DFT (PBEsol) run on ZrPtNiZn [#119] finished: cell volume per atom = 15.1 Å3/atom
r2SCAN meta-GGA run on Mg3La3Cu2AuZn3 [#44] finished: cell volume per atom = 21.6 Å3/atom
HSE06+D3(BJ) run on In3GaSe3S [Cm], at 6 GPa finished: cell volume per atom = 23.3 Å3/atom
HSEsol run on YScGa [#129] finished: cell volume per atom = 23.6 Å3/atom
DFT-LDA run on Al5P3As2 [#160] finished: cell volume per atom = 20.9 Å3/atom
DFT-LDA run on BeGeN2 [I-42d] finished: cell volume per atom = 9.0 Å3/atom
GFN1-xTB (tight binding) run on GaAlAs2 [#156], +1.5% (0001) biaxial strain finished: cell volume per atom = 23.3 Å3/atom
rVV10 run on Sr2SI2 [R-3m] finished: cell volume per atom = 36.9 Å3/atom
DFT (PBEsol) run on AgPbSb [#216] finished: cell volume per atom = 26.6 Å3/atom
DFT (PBEsol) run on LT-zirconium(IV) molybdate, [001] axis strained uniaxially by -2% (remark: doubtful: the cell isn't fully relaxed) finished: cell volume per atom = 17.9 Å3/atom [experiment: unstrained ZrMo2O8 (Pmn21): volume = 17.87 Å³/atom (diffraction)]
rVV10 run on Swarts reagent [#40], at 1 gigapascals (remark: doubtful: it relaxed to a cell whose proportions differ from the given one's by over 8%) finished: cell volume per atom = 15.1 Å3/atom [experiment: SbF3 (Ama2) at ambient pressure: volume = 16.76 Å³/atom (diffraction)]
HSE06 hybrid DFT run on CdSe [R3m] finished: cell volume per atom = 29.0 Å3/atom [experiment: CdSe (P63mc): volume = 28.05 Å³/atom (diffraction)]
DFT (PBEsol) run on Ti6AgSb2 [#189] finished: cell volume per atom = 17.9 Å3/atom
r2SCAN meta-GGA run on SrIrPdGa2 [#119] finished: cell volume per atom = 19.4 Å3/atom
HSE06 hybrid DFT run on Cs5RbAu4I2 [#12] finished: cell volume per atom = 53.5 Å3/atom
SG4 run on MoPt2-type VPt2 [Immm] finished: cell volume per atom = 14.1 Å3/atom [experiment: volume = 14.39 Å³/atom (diffraction)]
GFN1-xTB (tight binding) run on Pb3MgSe2Te2 [R3m], +2% biaxial strain in the (10-10) plane finished: cell volume per atom = 26.6 Å3/atom
r2SCAN+D3(BJ)-ATM run on LiAg4Br5 [#87] finished: cell volume per atom = 23.3 Å3/atom
r2SCAN meta-GGA run on Pt2HfGe2 [#139] finished: cell volume per atom = 17.3 Å3/atom
HSE06 hybrid DFT run on AgHgBi2As2 [Pm] finished: cell volume per atom = 26.1 Å3/atom
rMS-RPBEl run on wurtzite AlN [P63mc], -0.8% biaxial strain in the (11-20) plane finished: cell volume per atom = 10.5 Å3/atom [experiment: unstrained AlN (P63mc): volume = 10.43 Å³/atom (diffraction)]
DFT (PBEsol) run on VRuPtAu [#47] finished: cell volume per atom = 14.5 Å3/atom
WC run on MgZnAg2 [Fm-3m] finished: cell volume per atom = 16.3 Å3/atom [experiment: volume = 16.78 Å³/atom (diffraction)]
vdW-DF-cx run on AuLiCu2 [#123] finished: cell volume per atom = 13.0 Å3/atom
PET-MAD-S 1.6 (machine-learned potential) run on Al3BP4 [#38] finished: cell volume per atom = 18.3 Å3/atom
r2SCAN meta-GGA run on MgZn2CdTe4 [#6] finished: cell volume per atom = 31.4 Å3/atom
PET-OMAD-S (machine-learned potential) run on BaCaMg [P4/nmm] finished: cell volume per atom = 39.5 Å3/atom
DFT (PBEsol) run on InAl4Sb5 [#119] finished: cell volume per atom = 30.2 Å3/atom
PET-MAD-S 1.6 (machine-learned potential) run on Ba3SrAsSbBr2 [#6] finished: cell volume per atom = 39.4 Å3/atom
DFT (PBEsol) run on VIr3 [#221], [001] axis strained uniaxially by -1.5% finished: cell volume per atom = 13.6 Å3/atom [experiment: unstrained VIr3 (Pm-3m): volume = 13.85 Å³/atom (diffraction)]
r2SCAN meta-GGA run on Ca3ZnAl3In2 [#189] finished: cell volume per atom = 23.3 Å3/atom
r2SCAN+D3(BJ)-ATM run on TaMo5 [#65], at 15 gigapascals finished: cell volume per atom = 15.1 Å3/atom